First-principles data

According to optB88-vdW, a neutral O interstitial in Rb2Zn2OS2 (C2/m) (28-atom cell) has a calculated widest gap near the Fermi level of 2.058 eV and a calculated gap between filled and empty levels of 2.058 eV.
At the MS0 level, NaAcFeH6 (P3m1) shows a calculated widest gap near the Fermi level of 1.894 eV and a calculated gap between filled and empty levels of 1.894 eV.
According to r²SCANh, a neutral Mg vacancy defect (v<sub>Mg</sub>) in tetragonal MgO<sub>6</sub>Zn<sub>5</sub> (P-4m2) (48 atoms per supercell) has a calculated widest gap near the Fermi level of 1.215 eV, a calculated gap between filled and empty levels of 0.607 eV, a net spin moment of the cell of 2 μB and a largest spin moment on one atom of 0.442 μB.
When Cu3O8V2 (P-1) is measured, the band gap is 2.18 eV (powder, diffuse reflectance). According to HSE06 hybrid DFT, alpha-Cu<sub>3</sub>O<sub>8</sub>V<sub>2</sub> (P-1) has a calculated widest gap near the Fermi level of 2.915 eV, a calculated gap between filled and empty levels of 2.915 eV and a largest spin moment on one atom of 0.761 μB.
When undoped S3Zr (ZrSe3 type, P21/m) is measured, the optical gap is 2.2 eV (optical absorption). At the HSE06 hybrid DFT level, a C atom occupying a S lattice site (C<sub>S</sub>) (site 1 of 3) in monoclinic S<sub>3</sub>Zr (P2<sub>1</sub>/m) (1 of 24 replaced) shows a calculated widest gap near the Fermi level of 1.663 eV and a calculated gap between filled and empty levels of 1.663 eV.
Measurements on undoped ZrS2 (P-3m1) find a band gap of 1.82 eV. At the r²SCAN+rVV10 level, Hf substituting for Zr in ZrS2 (P63mc) (1 in 8) shows a calculated widest gap near the Fermi level of 1.270 eV and a calculated gap between filled and empty levels of 1.270 eV.
According to HSE06 hybrid DFT, a neutral O vacancy defect (v<sub>O</sub>) (site 2 of 3) in huntite-type B<sub>4</sub>Fe<sub>3</sub>LaO<sub>12</sub> (40 atoms per supercell) (remark: not the ground state) has a calculated widest gap near the Fermi level of 1.513 eV, a calculated gap between filled and empty levels of 0.615 eV, a net spin moment of the cell of 28 μB and a largest spin moment on one atom of 4.182 μB.
At the B1WC level, a neutral P-on-Sb antisite in GaAlPSb (P2/m) (32-atom cell) (remark: doubtful) shows a calculated widest gap near the Fermi level of 0.343 eV and a calculated gap between filled and empty levels of 0.343 eV.
In experiments on undoped LiNbO3 (R3c), the band gap is 4.0 eV (approximate). According to HSE06 hybrid DFT, a H atom occupying a Li lattice site (H<sub>Li</sub>) in ferroelectric LiNbO<sub>3</sub> (1 of 14 replaced) has a calculated widest gap near the Fermi level of 4.893 eV and a calculated gap between filled and empty levels of 4.893 eV.
At the r²SCAN+SOC level, monoclinic AsB<sub>5</sub>Ga<sub>2</sub>N<sub>6</sub> (Cm) shows a calculated widest gap near the Fermi level of 0.643 eV and a calculated gap between filled and empty levels of 0.643 eV.
At the HISS level, a Br atom occupying a Cl lattice site (Br<sub>Cl</sub>) in rhombohedral Cl<sub>6</sub>InTiTl<sub>2</sub> (R-3) (1 of 18 replaced) (remark: doubtful) shows a calculated widest gap near the Fermi level of 3.460 eV.
Measurements on undoped O3W (P21/c) find a band gap of 2.6 eV. At the DD-RSH-CAM level, a Sc atom occupying a W lattice site (Sc<sub>W</sub>) (site 1 of 2) in monoclinic O<sub>3</sub>W (P2<sub>1</sub>/c) (1 of 8 replaced) (remark: doubtful) shows a calculated widest gap near the Fermi level of 1.896 eV and a net spin moment of the cell of 3 μB.
At the DFT-LDA level, a Cd atom occupying a Hg lattice site (Cd<sub>Hg</sub>) (2-fold site) in triclinic ClHg<sub>2</sub>O (P-1) (1 of 16 replaced) shows a calculated widest gap near the Fermi level of 1.614 eV and a calculated gap between filled and empty levels of 1.614 eV.
At the HSE06 hybrid DFT level, monoclinic CdCu<sub>2</sub>SSnTe<sub>3</sub> (Cm) (remark: doubtful) shows a calculated widest gap near the Fermi level of 0.769 eV.
At the DSH level, rhombohedral AgCNO (R-3) shows a calculated widest gap near the Fermi level of 6.116 eV and a calculated gap between filled and empty levels of 6.116 eV.
At the r²SCAN+D4 level, a neutral S vacancy defect (v<sub>S</sub>) (next to 1 Cd, 1 Mg and 2 Zn) in monoclinic CdMg<sub>2</sub>S<sub>6</sub>Zn<sub>3</sub> (Cm) (48 atoms per supercell) shows a calculated widest gap near the Fermi level of 2.640 eV and a calculated gap between filled and empty levels of 2.640 eV.
According to RS-DDH, CaB2H8 (P42/m) has a calculated widest gap near the Fermi level of 7.951 eV and a calculated gap between filled and empty levels of 7.951 eV.
According to BEEF-vdW, monoclinic ordered In<sub>0.4</sub>Al<sub>0.6</sub>As (Cm) has a calculated widest gap near the Fermi level of 0.949 eV and a calculated gap between filled and empty levels of 0.949 eV.
According to HSE06 hybrid DFT, a neutral Zn-on-Te antisite (Zn<sub>Te</sub>) (site 2 of 3) in trigonal Mg<sub>4</sub>S<sub>5</sub>Te<sub>3</sub>Zn<sub>4</sub> (P3m1) (64 atoms per supercell) has a calculated widest gap near the Fermi level of 0.941 eV and a calculated gap between filled and empty levels of 0.941 eV.
According to TASK, a Hg atom occupying a Ga lattice site (Hg<sub>Ga</sub>) in tetragonal Ag<sub>2</sub>BGaSe<sub>4</sub> (I-4) (1 of 4 replaced) has a calculated widest gap near the Fermi level of 1.781 eV and a calculated gap between filled and empty levels of 0.000 eV.
According to HSE06 hybrid DFT, a N atom occupying an O lattice site (N<sub>O</sub>) (site 7 of 7) in triclinic CaMnO<sub>7</sub>P<sub>2</sub> (P-1) (1 of 28 replaced) (remark: doubtful) has a calculated widest gap near the Fermi level of 2.462 eV.
According to DFT (PBEsol), an Ag atom occupying a Nb lattice site (Ag<sub>Nb</sub>) in lithium niobite (LiNbO<sub>2</sub>) (1 of 8 replaced) (remark: doubtful: the moment doesn't fit the electron count, so bands are partly filled on this k-mesh) has a calculated widest gap near the Fermi level of 0.527 eV and a calculated gap between filled and empty levels of 0.000 eV.
In experiments on ScCuO2 (phase not stated), the optical gap is 3.3 eV. According to RS-DDH, 2H-ScCuO2 (P63/mmc) has a calculated widest gap near the Fermi level of 3.882 eV and a calculated gap between filled and empty levels of 3.882 eV.
In the lab, undoped O4SnSr2 (Cmce) shows an optical gap of 4.6 eV (roughly, at an unstated temperature, by optical absorption). According to DSH, a Pb atom occupying a Sr lattice site (Pb<sub>Sr</sub>) in tetragonal O<sub>4</sub>SnSr<sub>2</sub> (P4<sub>2</sub>/ncm) (1 of 8 replaced) has a calculated widest gap near the Fermi level of 4.776 eV and a calculated gap between filled and empty levels of 4.776 eV.